| compound | symmetry | system | functional | ionisation energy [eV] | measured |
|---|---|---|---|---|---|
| α-NaS(10-10) | P-62m, hexagonal | 4.4-Å-thick slab | HSE06 | 4.17 | - |
| HfTiO4 | Pmn21 | (100) surface, 7.8 Å film | PBEsol | 7.41 | - |
| AlInTe3(0001) | R-3, rhombohedral | 6.5-Å-thick slab | PBE+D3(BJ) | 5.11 | - |
| ordered GeS0.5Se0.5 | Pmc2_1, orthorhombic | free-standing 2D crystal, 1L | rVV10 | 4.85 | GeS0.5Se0.5 (alloy, Pnma): ionisation energy = 5.6 eV (XPS) |
| AlGa5N6(10-10) | P31m, trigonal | 4.8-Å-thick slab | PBE | 5.54 | - |
| ordered AlAs0.5Sb0.5(11-20) | P3m1, trigonal | 6.3-Å-thick slab | HSE06@PBE | 5.42 | - |
| α-GeSe | - | free-standing 2D crystal, 2-layer | rev-vdW-DF2 | 4.73 | GeSe (orthorhombic layered, Pnma): ionisation energy = 5.48 eV (XPS) |
| AlGeHSr(11-20) | P3m1, trigonal | 8.5-Å-thick slab | PBE | 3.95 | - |
| MgN2Si(11-20) | P3m1, trigonal | 7.7-Å-thick slab | HSE06@PBE | 5.68 | - |
| wurtzite AlP(10-10) | P6_3mc, hexagonal | 10.1-Å-thick slab | PBE | 5.70 | - |
| HfZrS3Se | Cm | sheet, 2 layers | LAK | 6.42 | - |
| marcasite-type OsP2 | Pnnm | (010) surface, 17.7 Å film | AM05 | 5.33 | - |